hexagonal Ce₇Ni₃ in P6₃mc; HSEsol; net moment 0.81 μB/atom
monoclinic zirconia in P2₁/c; revPBE+D3; computed band gap 3.70 eV; vs lab value: band gap = 5.5 eV
tetragonal La₅Si₃ in I4/mcm; BLYP; energy of formation -0.52 eV/atom
trigonal Ba₃Bi₂TeO₉ in P3̄c1; RPBE; volume 17.6 Å³/atom; vs lab value: volume = 16.41 Å³/atom (diffraction)